Computed values

With PBE, we obtain for Ru3Co2Ni in Cmmm an electronic DOS in a window of about ±0.2 eV centered on the Fermi energy of 1.224 states/eV per atom, a spin polarisation in the vicinity of the Fermi level of 1.60 % and a highest spin magnetic moment among all atomic sites of 0.860 Bohr magnetons.

With SevenNet-0 (machine-learned potential), we obtain for monoclinic In3PAsSb in Cm a mean atomic volume of 30.6 Å³/atom.

When Fe0.25Ni0.75 (Pm-3m) is measured, the ordered moment is 3.1 μB (single crystal, for Fe, 300 K, atomically ordered, neutron scattering). Calculations on monoclinic Ni-Fe compound Ni3Fe in C2/m with LAK yield an electronic DOS in a window of about ±0.2 eV centered on the Fermi energy of 0.824 states/eV per atom, a mean carrier speed at the Fermi energy of 3.443 10⁵ m/s, a spin polarisation in the vicinity of the Fermi level of -69.36 % and a highest spin magnetic moment among all atomic sites of 3.038 Bohr magnetons.

Calculations on trigonal Tl2CO in P3m1 with PBE yield an electronic DOS in a window of about ±0.2 eV centered on the Fermi energy of 0.227 states/eV per atom and a mean carrier speed at the Fermi energy of 4.121 10⁵ m/s.

Experiment gives PtPb4 (P4/nbm) a volume of 26.55 Å³/atom (diffraction). Calculations on PtPb4 in P4/nbm with MACE-MPA-0 (machine-learned potential) yield a mean atomic volume of 28.4 Å³/atom.

With SevenNet-0 (machine-learned potential), we obtain for Al2SbAs in P-4m2 a VRH shear modulus G of 21.86 GPa, an E_Hill of 58.04 GPa, a second-order elastic constant C11 of 86.64 GPa, a second-order elastic constant C12 of 32.58 GPa, a second-order elastic constant C13 of 46.28 GPa and a second-order elastic constant C33 of 81.77 GPa.

Calculations on trigonal ordered Ga0.5Al0.5P in P3m1 with PET-OMAD-S (machine-learned potential) yield a lowest Γ-point phonon frequency excluding acoustic modes (imaginary reported as negative) of 82.06 cm⁻¹.

With PBEsol, we obtain for TiSn3S6Se2 in Cm (+1.2% biaxial strain in the (001) plane) a mean atomic volume of 23.6 Å³/atom.

In the lab, In0.5Al0.5N (alloy, wurtzite, P63mc) shows an optical gap of 2.56 eV (film, sputtered on sapphire, degenerate n-type 10^20-10^21 cm-3, Burstein-Moss shifted). With PBEsol, we obtain for rhombohedral ordered In0.5Al0.5N in R3m (at 6 gigapascals) a calculated lowest direct band-gap energy E_dir of 0.900 eV.

When unstrained Zr2Ni (I4/mcm) is measured, the volume is 18.32 Å³/atom (diffraction). With EAM (force field), we obtain for tetragonal Zr-Ni compound Zr2Ni in I4/mcm ((001)-plane biaxial strain: +2.4%) a mean atomic volume of 18.1 Å³/atom.

Calculations on NbMoGa10 in R-3 with WC yield an electronic DOS in a window of about ±0.4 eV centered on the Fermi energy of 0.250 states/eV per atom.

With r2SCAN, we obtain for 3C-SiC in F-43m an energy relative to the Pmma phase of -905.7 meV/atom.

Calculations on TiV4Si3 in I4/mcm (+3% biaxial strain in the (001) plane, other dimensions held) with SevenNet-0 (machine-learned potential) yield a strain-induced change in total energy of 29.73 meV/atom and an average in-plane normal stress (+ tensile, − compressive) of 10.87 GPa.

Calculations on orthorhombic silver gold sulfide (AgAuS) in Fddd ((001)-plane biaxial strain: +2.4%) with PET-OMat-S (machine-learned potential) yield a strain-induced change in total energy of 1.144 meV/atom and an average in-plane normal stress (+ tensile, − compressive) of 0.448 GPa.

Calculations on hexagonal RbCdBr3 (rubidium cadmium bromide) in P6_3mc with r2SCAN (remark: doubtful) yield a direction-averaged hole mass m_h (harmonic mean) of 0.970 m0.

Calculations on MgSn2O3 in Cmc21 (on the lattice of MgZn2O3) with PBEsol yield a mean nearest-neighbour distance of 2.014 Å and an average distance from the Sn site to its 4 nearest neighbors of 2.217 Å.

With LDA, we obtain for hexagonal scandium lutetium aluminum oxide (Sc2LuAlO6) in P-6m2 (remark: doubtful: it includes the strain energy of another functional's geometry) an E_f of -3.60 eV per atom.

Calculations on orthorhombic hafnium tungsten oxide (HfWO5) in Amm2 with PBEsol yield a mean atomic volume of 14.0 Å³/atom.

Calculations on tetragonal Eu2Zr2Si3Sb5 in P-4m2 with PBE+U yield an E_f of -0.46 eV per atom.

When unstrained WS2 (P63/mmc) is measured, the highest zone-centre phonon is 438.3 cm⁻¹ (powder, 300 K, infrared reflectance). With PBE+D3(BJ), we obtain for WS2 in P63/mmc (-3% biaxial strain in the (0001) plane) (remark: without LO-TO splitting) an ω_max(Γ) of 450 cm⁻¹.

Calculations on HfZr3Si4 in Pmma with LDA yield a mean atomic volume of 17.1 Å³/atom.

With PBE, we obtain for tetragonal Ba2SbI in P4/mmm (at the lattice parameters of Pb2SbI) a calculated band-gap energy of 0.00 eV.

Calculations on Pb3CdS4 in R-3m with PBEsol yield a calculated lowest direct band-gap energy E_dir of 0.506 eV.

Calculations on orthorhombic PbGeO4 in Cmmm with SevenNet-0 (machine-learned potential) yield a VRH shear modulus G of 61.03 GPa, an E_Hill of 160.2 GPa, a Poisson's ratio (Voigt–Reuss–Hill average) of 0.312, a longitudinal wave velocity of the polycrystalline aggregate of 5.329 km/s, a transverse sound velocity v_t of the polycrystalline aggregate of 2.785 km/s and a Debye temperature Θ_D from the average sound velocity of 404.1 K.